Calculated properties

scandium aluminum nitride (Sc2AlN3) (space group I4/mmm) / PBE0 / calculated Eg (direct): 2.170 eV
rock-salt lithium chloride, at p = 5 GPa / DFT-HSE06 / calculated Eg (direct): 8.608 eV; vs expt.: LiCl (NaCl structure, Fm-3m) at ambient pressure: band gap = 9.4 eV
Na2HgO2 (space group I4/mmm), -1.5% biaxial strain in the (001) plane / HSE06@PBE / calculated Eg (direct): 3.159 eV
antifluorite rubidium selenide / HSE06@PBE / calculated Eg (direct): 3.065 eV
ordered In0.5Al0.5P (space group P-4m2), ε = +1.6% along [110], all other strain components zero / DFT-HSE06 / calculated Eg (direct): 2.501 eV; vs expt.: In0.5Al0.5P (alloy, F-43m): smallest direct gap = 2.69 eV (film, 5 K)
defect chalcopyrite HgGa2Se4 (space group I-4) / HSE06@PBE / calculated Eg (direct): 1.799 eV; vs expt.: smallest direct gap = 1.95 eV (thiogallate, 300 K, optical)
LaAlO3 (lanthanum aluminate) (space group P-6m2) / HSEsol / calculated Eg (direct): 3.551 eV; vs expt.: LaAlO3 (perovskite, R-3c): band gap = 5.6 eV
6H-silicon carbide, relaxed from P63mc polymorph 1 / GW (G0W0 from PBE) / calculated Eg (direct): 4.063 eV; vs expt.: SiC (3C, F-43m): smallest direct gap = 6.0 eV (298 K)
oldhamite (calcium sulfide), at p = 1 GPa / DFT-HSE06 / calculated Eg (direct): 4.450 eV; vs expt.: CaS (NaCl type, Fm-3m) at ambient pressure: smallest direct gap = 5.34 eV (single crystal, 2 K, direct gap at X point)
RbO3Br (space group R3m), ε_biax = -0.5% in the (0001) plane / DFT-PBEsol / calculated Eg (direct): 3.676 eV
hexagonal sodium antimonide (space group P63/mmc), +2% biaxial strain in (0001), no Poisson relaxation / GW (G0W0 from PBE) / calculated Eg (direct): 0.846 eV; vs expt.: Na3Sb (hexagonal, P63/mmc): band gap = 1.1 eV (n-type photocathode)
indium gallium aluminum phosphide (InGaAlP3) (space group P3m1), +0.8% axial strain in the [0001] direction / HSE06@PBE / calculated Eg (direct): 1.931 eV
ZnSiN2 (zinc silicon nitride) (space group P3m1), ε_biax = -1% in the (0001) plane / PBEsol+U / calculated Eg (direct): 1.216 eV
antifluorite magnesium silicide, -1.6% axial strain in the [111] direction / mBJ / calculated Eg (direct): 2.347 eV; vs expt.: unstrained Mg2Si (Fm-3m): smallest direct gap = 2.17 eV
InAlN2 (space group R3m), +1% biaxial strain in the (0001) plane, other dimensions held / r2SCAN+rVV10 / calculated Eg (direct): 1.209 eV; vs expt.: Al0.5In0.5N (alloy, wurtzite, P63mc): optical gap = 2.56 eV (film, sputtered on sapphire, degenerate n-type 10^20-10^21 cm-3, Burstein-Moss shifted)
potassium sodium telluride (KNaTe) (space group P4/nmm) / DFT (LDA) / calculated Eg (direct): 2.019 eV
2H-silicon, sheared by +2.25% between the [1-100] and [11-20] axes / WC (remark: doubtful: the gap is so narrow that the bands may be crossed or inverted) / calculated Eg (direct): 0.819 eV; vs expt.: unstrained Si (phase not stated): smallest direct gap = 3.45 eV (5 K, at Γ point)
wurtzite boron phosphide, at p = 3 GPa / vdW-DF-cx / calculated Eg (direct): 2.748 eV; vs expt.: BP (F-43m): smallest direct gap = 4.25 eV (film, photo- and electroreflectance)
zinc-blende InP (space group F-43m), +1.5% biaxial strain in the (111) plane, other dimensions held / DFT-PBE / calculated Eg (direct): 0.261 eV; vs expt.: unstrained InP (sphalerite, F-43m): band gap = 1.35 eV (at Γ)
thallium yttrium sulfide (TlYS2) (space group R-3m) / HSE06@PBE / calculated Eg (direct): 3.248 eV
cubic boron arsenide, at p = 3 GPa / GW (G0W0 from PBE) / calculated Eg (direct): 4.136 eV; vs expt.: BAs (F-43m) at ambient pressure: smallest direct gap = 4.12 eV (298 K, ellipsometry)
zinc-blende CdTe (space group F-43m), at 8 GPa / DFT-HSE06 / calculated Eg (direct): 2.036 eV; vs expt.: CdTe (F-43m) at ambient pressure: band gap = 1.49 eV (300 K)
rock-salt magnesium oxide / GW (G0W0 from PBE) / calculated Eg (direct): 7.223 eV; vs expt.: band gap = 7.8 eV (magnesia)
AgCl (space group P63mc) / HSE06@PBE / calculated Eg (direct): 2.612 eV; vs expt.: AgCl (Fm-3m): smallest direct gap = 5.15 eV
B2NP (space group P3m1), +0.8% axial strain in the [1-100] direction / GW (G0W0 from PBE) / calculated Eg (direct): 1.793 eV
w-aluminum nitride, ε_biax = -1% in the (0001) plane / GW (G0W0 from PBE) / calculated Eg (direct): 5.932 eV; vs expt.: unstrained AlN (wurtzite, P63mc): band gap = 6.2 eV (298 K)
Mg3ZnO4 (space group I4/mmm), +2.4% biaxial strain in the (001) plane / DFT-PBEsol / calculated Eg (direct): 3.413 eV
potassium yttrium sulfide (KYS2) (space group R-3m) / DFT-PBE / calculated Eg (direct): 2.972 eV
gallium yttrium nitride (GaYN2) (space group P-4m2) / TPSS / calculated Eg (direct): 1.645 eV
alpha-GeTe (space group R3m) / DFT-r2SCAN / calculated Eg (direct): 0.814 eV
SrS (strontium sulfide) (space group Fm-3m), with the lattice vectors of BaS / DFT-PBEsol / calculated Eg (direct): 2.705 eV; vs expt.: unstrained SrS (NaCl structure, Fm-3m): smallest direct gap = 4.83 eV (2 K, at X)
SrAlGeH (space group P3m1), +2% biaxial strain in (0001), no Poisson relaxation / HSE06@PBE / calculated Eg (direct): 1.800 eV